BaGe2P2 in P42mc / r²SCAN / D_calc: 4.57 g/cm3 / energy above the convex hull of competing phases: -21 meV/atom / E_coh per atom: 3.94 eV per atom [experiment: density 4.6 g/cm³ (single crystal, measured density)]
ordered Sb2Se0.75S2.25(001) surface in P-1 / HSE06, as a correction to r2SCAN+rVV10 / HSE06 ionisation potential (IP) for the lowest-energy facet: 5.52 eV / EA (HSE06): 3.89 eV
SrAg3As2 in C2/m / r²SCAN / rigidity modulus: 24 GPa / Young's modulus of elasticity: 64 GPa
HfTi7V16O56 in R-3 / r²SCAN / D_calc: 2.97 g/cm3 / energy above the convex hull of competing phases: 0 meV/atom / E_coh per atom: 6.18 eV per atom
Fe(SCN)2 in C2/m / r2SCAN+rVV10 / D_calc: 2.49 g/cm3 / energy above the convex hull of competing phases: 365 meV/atom / E_coh per atom: 5.05 eV per atom
ordered Ba0.75Ca0.25TiP2O8 in C2/m, no spin / r2SCAN+U / formation energy: -3.02 eV per atom
Al2S3 in R-3m / vdW-DF-cx / formation energy: -1.11 eV per atom [experiment: Al2S3 (P61): formation enthalpy -724 kJ/mol (single crystal, 298 K)]
Y3Si3O10F in P21/c / r²SCAN / atomic volume: 12.4 A^3/atom [experiment: volume 12.29 Å³/atom (diffraction)]
CuIn3Sb2Te2 in P-4m2 / HSE / theoretical band gap E_g: 0.56 eV
Ga26VN27 in Fm-3m / r2SCANh (remark: the magnetic order is undecided) / maximum on-site magnetic moment: 1.59 Bohr magnetons / J_s: 0.05 T
K3BN2(11-1) surface in P21/c / r²SCAN / E_surf: 0.39 J/m^2
AgSbSeO2F6 in P21/c / HSE / theoretical band gap E_g: 3.09 eV